First-principles data

Within r²SCAN, TaMoRu3Ir3 (space group P-6m2) is found to have a DOS within ~0.2 eV of EF of 0.695 states/eV per atom. Within HSE, monoclinic Ag2Al2SO3 (space group Pc) is found to have a theoretical density of 4.915 g cm⁻³, a nearest-neighbor distance averaged over all atoms of 1.993 Å, an a of 5.910 Å, a lattice constant b of 5.347 Å, a c-axis length of 8.925 Å and a lattice angle β of the conventional cell of 123.1 deg. rhombohedral In2Al3N5 (space group R-3m) (+1% uniaxial strain along [11-20]) was studied in AM05, where its calculated band-gap energy equals 2.10 eV. Ba2CrTaO6 (space group Fm-3m) was studied in GGA-PBEsol (remark: not the ground state), where its mean atomic volume equals 12.8 A^3/atom. orthorhombic Ag2ZnSiS2Se2 (space group Fmm2) was studied in r²SCAN, where its lowest zone-center optical phonon frequency (negative if imaginary) equals 40.11 cm-1. trigonal ZrMoS2Te2 (space group P3m1) was studied in DFT-LDA, where its enthalpy of formation equals -0.84 eV/atom. trigonal In4Al2P3Sb3 (space group P3m1) (+1.6% uniaxial strain along [11-20]) was studied in mBEEF, where its E_strain equals 1.220 meV/atom and its uniaxial normal stress (compression negative) equals 1.118 GPa. Within HSE, tetragonal BaLa2Ga3 (space group P4/mmm) (on the lattice of CaLa2Ga3) is found to have a calculated band-gap energy of 0.00 eV. Within GGA-PBEsol, tetragonal EuFeCoP2 (space group I-4m2) is found to have a net magnetization of 1.36 μB/atom. Cu2CaGeS2Te2 (space group Fmm2) was studied in GGA-PBEsol, where its enthalpy of formation equals -0.57 eV/atom. Within PBEsol+DMFT, hexagonal ScTi5 (space group P-62m) (on the lattice of ScHf5) is found to have a largest local d moment surviving at long times in the paramagnet of 0.310 μB, a largest instantaneous d-shell magnetic moment of 1.740 μB and a quasiparticle mass enhancement factor m*/mb of 1.302. Within ωB97X, orthorhombic Cd3BeSeTe3 (space group Pmm2) (on the lattice of Hg3BeSeTe3) is found to have a calculated band-gap energy of 5.80 eV. Within GGA-PBEsol, FeIr3Al2 (space group P-3m1) is found to have a DOS within ~0.4 eV of EF of 0.676 states/eV per atom, a spin polarisation near the Fermi level of -64.04 %, a highest Gamma-point phonon wavenumber of the calculated cell of 397.0 cm-1 and a maximum local spin moment of 3.101 μB. When Mg2SiO4 (Fd-3m) is measured, the highest zone-centre phonon is 834 cm⁻¹ (Raman). modified spinel Mg2SiO4 was studied in GGA-PBEsol (remark: without LO-TO splitting), where its highest Γ-point phonon frequency equals 920 cm-1. Within WC, rhombohedral MnSc2O (space group R3m) is found to have a DOS within ~0.2 eV of EF of 0.710 states/eV per atom, a mean Fermi velocity ⟨vF⟩ of 2.609 10⁵ m/s, a spin polarisation near the Fermi level of -22.01 % and a maximum local spin moment of 3.313 μB. tetragonal Hf3Ru2Ga (space group P4/mmm) was studied in OFR2, where its calculated band-gap energy equals 0.00 eV.